Calculations on ordered ZnS0.5Te0.5 (space group P-4m2, tetragonal) with LAK yield a theoretical minimum vertical band gap of 1.584 eV. With GGA-PBEsol, we obtain for L12 scandium trialuminide (on the lattice of ScGa3) an electronic DOS in a window of about ±0.2 eV centered on the Fermi energy of 0.319 states/eV per atom. With GGA-PBE, we obtain for AlWTiC (space group P63mc, hexagonal) an electronic DOS in a window of about ±0.2 eV centered on the Fermi energy of 0.420 states/eV per atom. With PET-OMAD-S (machine-learned potential), we obtain for Al3Cu (space group P4/mmm, tetragonal) a G_Hill of 38.72 GPa, a Young's modulus (Voigt–Reuss–Hill average) of 101.7 GPa, a c11 of 144.9 GPa, a c12 of 67.98 GPa, a c13 of 61.13 GPa and a c33 of 146.4 GPa. With GGA-PBEsol, we obtain for SnCuAuPd2 (space group P3m1, trigonal) a min. optical phonon freq. at Γ (imag. as negative) of 68.60 cm-1. Calculations on InCu2Hf (space group Fm-3m, cubic) with LDA yield a volume per atom of 15 Å³/atom. With PET-OMAD-S (machine-learned potential), we obtain for NbAs (niobium monoarsenide) (space group P-6m2, hexagonal) a G_Hill of 86.97 GPa, a Young's modulus (Voigt–Reuss–Hill average) of 219.1 GPa, a c11 of 203.5 GPa, a c12 of 87.63 GPa, a c13 of 132.8 GPa and a c33 of 318.3 GPa. Measurements on GaF3 (R-3c) find a bulk modulus of 28 GPa (powder, angle-dispersive X-ray diffraction up to 10 GPa). Calculations on GaF3 (space group R-3c) with PET-OMAD-S (machine-learned potential) yield a bulk modulus K of 37 GPa.